First-principles data

Task: estimate the r2SCAN meta-GGA result for SrMg$_{3}$Cu$_{2}$ (space group P6/mmm, #191).
Answer: G 23.3 GPa, modulus of elasticity in tension 59.5 GPa, Poisson ratio (ν) 0.28, density ρ 3.61 g/cm^3, bulk modulus (K) 44.1 GPa and A$_{U}$ 0.23

Q: What does r2SCAN meta-GGA give for Ba6Ir2Au (space group P-31m)?
A: The G is 8.8 GPa, the modulus of elasticity in tension is 23.2 GPa, the Poisson ratio (ν) is 0.32, the density ρ is 5.93 g/cm^3, the bulk modulus (K) is 20.7 GPa and the A$_{U}$ is 0.19.

Q: What does r2SCAN+rVV10 give for Ba3Sc2Bi4 (space group C2/m)?
A: The G is 15.6 GPa, the modulus of elasticity in tension is 39.6 GPa, the Poisson ratio (ν) is 0.27, the density ρ is 6.36 g/cm^3, the bulk modulus (K) is 27.7 GPa and the A$_{U}$ is 0.23.

Q: What does r2SCAN+rVV10 give for Y$_{5}$As$_{4}$Te (space group Immm, #71)?
A: The G is 55.1 GPa, the modulus of elasticity in tension is 135 GPa, the Poisson ratio (ν) is 0.22, the density ρ is 5.72 g/cm^3, the bulk modulus (K) is 80.6 GPa and the A$_{U}$ is 0.67.

Q: What does r2SCAN meta-GGA give for Ca$_{6}$RhAu$_{2}$ (space group P$\bar{6}$2m, #189)?
A: The G is 18.6 GPa, the modulus of elasticity in tension is 48.8 GPa, the Poisson ratio (ν) is 0.31, the density ρ is 5.01 g/cm^3, the bulk modulus (K) is 42.4 GPa and the A$_{U}$ is 0.40.

Experimentally, Cu2NiSn3S8 (cubic, Fd-3m) has a density of 4.85 g/cm³ (calculated from X-ray cell).
Task: estimate the r2SCAN meta-GGA result for Cu$_{2}$NiSn$_{3}$S$_{8}$ (space group R$\bar{3}$m, #166).
Answer: G 41.4 GPa, modulus of elasticity in tension 106 GPa, Poisson ratio (ν) 0.29, density ρ 4.83 g/cm^3, bulk modulus (K) 82.4 GPa and A$_{U}$ 0.58

Task: estimate the r2SCAN meta-GGA result for SrCu$_{2}$Si (space group R$\bar{3}$m, #166).
Answer: G 37.4 GPa, modulus of elasticity in tension 95.2 GPa, Poisson ratio (ν) 0.27, density ρ 5.16 g/cm^3, bulk modulus (K) 66.9 GPa and A$_{U}$ 2.5

Q: What does r2SCAN meta-GGA give for Hf$_{6}$PtSn (space group Pm$\bar{3}$, #200)?
A: The G is 55.3 GPa, the modulus of elasticity in tension is 145 GPa, the Poisson ratio (ν) is 0.31, the density ρ is 14 g/cm^3, the bulk modulus (K) is 129 GPa and the A$_{U}$ is 0.81.

Q: What does r2SCAN meta-GGA give for Ba$_{2}$Ag$_{3}$AuZn$_{4}$ (space group P$\bar{4}$m2, #115)?
A: The G is 14.2 GPa, the modulus of elasticity in tension is 39.2 GPa, the Poisson ratio (ν) is 0.38, the density ρ is 7.60 g/cm^3, the bulk modulus (K) is 54.3 GPa and the A$_{U}$ is 3.1.

Q: What does r2SCAN meta-GGA give for LaSc$_{2}$Ga$_{6}$ (space group P6/mmm, #191)?
A: The G is 51.3 GPa, the modulus of elasticity in tension is 127 GPa, the Poisson ratio (ν) is 0.23, the density ρ is 5.82 g/cm^3, the bulk modulus (K) is 75.5 GPa and the A$_{U}$ is 0.33.

Q: What does r2SCAN meta-GGA give for Li-exchanged natrolite (Li$_{2}$Al$_{2}$Si$_{3}$O$_{10}$·2H$_{2}$O)?
A: The G is 24.5 GPa, the modulus of elasticity in tension is 61.8 GPa, the Poisson ratio (ν) is 0.26, the density ρ is 2.19 g/cm^3, the bulk modulus (K) is 42.5 GPa and the A$_{U}$ is 1.6.

Measurements on InTe (I4/mcm) find a density of 6.29 g/cm³ (298 K) and a bulk modulus of 28.7 GPa (high-pressure diffraction).
Task: estimate the r2SCAN+rVV10 result for InTe (space group C2/m, #12).
Answer: G 15.3 GPa, modulus of elasticity in tension 37.9 GPa, Poisson ratio (ν) 0.24, density ρ 6.25 g/cm^3, bulk modulus (K) 15.0 GPa and A$_{U}$ 7.1